Formula & Symmetry & Case & Theory & Remark & Result & experiment \\
\hline
Ti-Ag-Al compound Ti2Ag3Al3 & Pmmm, orthorhombic & in the unit cell of Ti2Zn3Al3 & DFT-r2SCAN & - & DOS within ~0.2 eV of E_F 0.653 states/eV per atom & - \\
Au-Ag compound Au2Ag3 & P2/m, monoclinic & - & DFT-r2SCAN & - & energy difference ΔE with respect to the R-3m phase -10.21 meV/atom & - \\
kesterite Cu2CdGeSe4 & I-4, tetragonal & - & DFT-HSE06 & - & ρ 5.550 g/cm^3; avg. NN distance r_NN 2.438 angstrom; unit-cell edge length a 5.722 angstrom; unit-cell parameter c 11.48 angstrom; mean Cd-site bond distance (CN = 4) 2.639 angstrom & Cu2CdGeSe4 (α, stannite type, I-42m): density 5.45 g/cm³ \\
Ti-V-Mn compound TiV6Mn2 & C2/m, monoclinic & - & DFT-r2SCAN & - & mean atomic volume 12.8 Å³/atom & - \\
ordered YAgHf0.5Zr0.5S4 & C2/m, monoclinic & - & SCAN0 & - & calculated direct band gap 2.481 eV & - \\
barium magnesium fluoride BaMgF2 & R-3m, rhombohedral & - & MS-B86bl & - & mean atomic volume 24.3 Å³/atom & - \\
lithium strontium gold oxide LiSr2AuO4 & P4/mmm, tetragonal & -2% (001) biaxial strain & DFT-r2SCAN & - & calculated E_g 1.75 eV & - \\
GaSeF & C2/m, monoclinic & - & SevenNet-0+D3(BJ) (machine-learned potential) & doubtful: the cell is unstable against strain in DFT & bulk modulus K 18 GPa & - \\
Cs2KTiF6 & Fm-3m & -2.25% biaxial strain in the (111) plane & MS-PBEl & doubtful: the cells may be in different spin or electronic states, so their differences needn't come from the stated change & DOS within ~0.2 eV of E_F 0.559 states/eV per atom & - \\
radium chromium sulfide RaCrS2 & P4/nmm, tetragonal & ↑↓↑↓ spin stacking of (110) planes & DFT-HSE06 & - & total magnetic moment per atom 0.00 μ_B/atom & - \\
barium zirconium oxide Ba4Zr3O10 & I4/mmm, tetragonal & - & DFT-PBEsol & doubtful & directionally averaged hole effective mass (harmonic mean) 1.440 mₑ & - \\
Fe2TeSeS2 & Pm & - & AM05 & doubtful: it includes the strain energy of another functional's geometry & formation energy from the elements -0.35 eV atom⁻¹ & - \\
Co-Pd compound CoPd3 & Cmmm, orthorhombic & - & DFT-r2SCAN & - & DOS within ~0.2 eV of E_F 0.965 states/eV per atom; Fermi velocity averaged over the Fermi surface 3.376 10⁵ m/s; spin polarization near E_F -64.94 %; maximum local spin moment 2.297 μ_B & CoPd3 (alloy, Fm-3m): ordered moment 2 μB (for Co, neutron diffuse scattering) \\
cooperite (PtS) & - & - & WC & - & lowest zone-center optical phonon frequency (negative if imaginary) 105.3 1/cm & - \\
Ga2AlN3 & Cm & Cm order with 44% unlike pairs & DFT-PBEsol & - & mean atomic volume 11.1 Å³/atom & - \\
VCu3 & P63/mmc & - & DFT-r2SCAN & not the ground state & DOS within ~0.2 eV of E_F 0.867 states/eV per atom; spin polarization near E_F 43.78 %; polycrystalline shear modulus in the Voigt-Reuss-Hill approximation 49.42 GPa; Young's modulus (Voigt–Reuss–Hill average) 132.2 GPa; maximum local spin moment 2.046 μ_B; energy difference ΔE with respect to the Fm-3m phase 4.28 meV/atom & - \\